DFT results

r²SCAN gives Ag2HgGeS4 in I-4 a volume of 23.2 Å3/atom.

HSE06 predicts that Ca2Pd3Cu in R-3m has a volume of 18.6 Å3/atom.

MACE-MPA-0 (machine-learned potential) predicts that Pb4STe3 in C2/m (+0.75% uniaxial strain along [010]) has a volume of 33.4 Å3/atom.

LDA predicts that Au (-1.5% biaxial strain in the (111) plane) has a volume of 16.5 Å3/atom. When unstrained Au (Fm-3m) is measured, the volume is 16.96 Å³/atom (diffraction).

HSE06+D3(BJ) gives VMo2S5Se in P3m1 a volume of 16.8 Å3/atom.

HSE12s predicts that Ta2MoN3 in R32 has a volume of 10.3 Å3/atom.

LDA gives SrPd2SiSb in I4mm a volume of 20.0 Å3/atom.

PET-MAD-S 1.6 (machine-learned potential) gives LiF3 in R-3m a volume of 10.9 Å3/atom.

rVV10 predicts that Sr2TeI2 in R-3m has a volume of 42.0 Å3/atom.

r²SCAN+D4 predicts that Cs4H3Br in Pmmm has a volume of 37.6 Å3/atom.

PBEsol predicts that ordered AlAs0.2Sb0.8 in R3m (-2.4% biaxial strain in the (0001) plane) has a volume of 27.1 Å3/atom.

PBEsol gives CsSrCO3F in P-6m2 (+1.5% biaxial strain in the (11-20) plane) a volume of 17.6 Å3/atom.